Calculated properties

| formula | space group | case | functional | remark | result | expt. |
|---|---|---|---|---|---|---|
| Al2NAs | P3m1 | - | PBE+D4 | - | volume per atom 14.0 Å³/atom | - |
| GeSe | - | sheet | DFT (PBEsol) | - | electron affinity χ 3.42 eV | - |
| Ti4AlC2Sn | P-6m2 | +6.75% shear strain between [11-20] and [0001] | DFT (PBE) | - | D(E) averaged from about 0.2 eV below to about 0.2 eV above EF 0.372 states/eV per atom; strain energy Es 20.91 meV/atom; tangential stress 6.609 GPa | - |
| Ga3PNSb | Cm | - | MACE-MPA-0 (machine-learned potential) | - | ΔEf -0.15 eV atom⁻¹ | - |
| ordered In0.5Al0.5N | Pmc21 | - | DFT-LDA | - | volume per atom 12.5 Å³/atom | - |
| rhombohedral Bi2Se3 | - | - | GFN1-xTB (tight binding) | without LO-TO splitting | highest-frequency Γ mode without LO–TO splitting 208 1/cm | highest zone-centre phonon 173 cm⁻¹ (Raman) |
| HfSnO4 | Cmmm | +4.5% shear strain between [010] and [001] | DFT (PBEsol) | - | average nearest-neighbor distance ⟨dNN⟩ 2.061 Å; distance from oxygen to the closest atom in its first coordination shell 2.054 Å | - |
| Hf2Ti3CN4 | R3m | -2% biaxial strain in the (0001) plane | DFT (PBE) | - | D(E) averaged from about 0.2 eV below to about 0.2 eV above EF 0.354 states/eV per atom; strain energy Es 13.75 meV/atom; average of the two in-plane principal stresses (tension taken as positive) -10.55 GPa | - |
| Na6Cl5Br | Cmmm | -0.5% biaxial strain in the (010) plane | PBE0@PBE | - | computed smallest direct gap 6.840 eV | - |
| VCr2AlO6 | R3 | -2% biaxial strain in the (0001) plane | PW91 | not the ground state | max. atomic spin moment ms 2.872 μB | - |
| TaNbV2O10 | Amm2 | +3% biaxial strain in the (001) plane, other dimensions held | SevenNet-l3i5+D3(BJ) (machine-learned potential) | - | strain energy Es 15.80 meV/atom; average of the two in-plane principal stresses (tension taken as positive) 5.106 GPa | - |
| cubic CsSnI3 | Pm-3m | -2.4% biaxial strain in the (111) plane | DFT (PBEsol) | - | volume per atom 45.8 Å³/atom | unstrained CsSnI3 (Pnma): volume 43.59 Å³/atom (300 K, diffraction) |